First-principles data

Calculations on CdP2 (I4122) with PBE0@PBE yield a calculated band gap of 1.9 eV. In the lab, CdP2 (P43212) shows a band gap of 2.06 eV (single crystal, 300 K).

Calculations on TaNb5C2N4 (C2/m) with WC yield a density of states within about 0.4 eV of the Fermi level of 0.361 states/eV per atom.

Calculations on magnesium diiodide (R-3m) (ε_biax = -2.4% in the (0001) plane) with PBE+D3(BJ) (remark: without LO-TO splitting) yield a highest zone-center phonon of 283 cm-1.

With PBE, we obtain for ordered In0.75Ga1.25NAs (P3m1) (+1.5% strain along the [1-100] axis, no transverse cell relaxation) an energy relative to the unstrained cell of 1.412 meV/atom and a uniaxial stress, positive in tension of 1.613 GPa.